Calculations on 2H-germanium (relaxed from the hexagonal diamond structure) with B3PW91 yield a calculated energy band gap of 0.7 eV. In the lab, unstrained ZrAs (P63/mmc) shows a band gap of 0 eV (metallic, no gap). With DFT-r2SCAN, we obtain for TiP-type ZrAs [P63/mmc] (+3.6% biaxial strain in the (0001) plane, other dimensions held) a calculated energy band gap of 0.0 eV. When PbS (Fm-3m) is measured, the band gap is 0.4 eV (298 K). Calculations on lead sulphide [No. 194] with vdW-DF-cx yield a calculated energy band gap of 1.4 eV. In experiments on Ag2S (P21/c), the band gap is 0.9 eV (300 K). Calculations on Ag2S [Pn-3m] with DFT-r2SCAN yield a calculated energy band gap of 1.9 eV.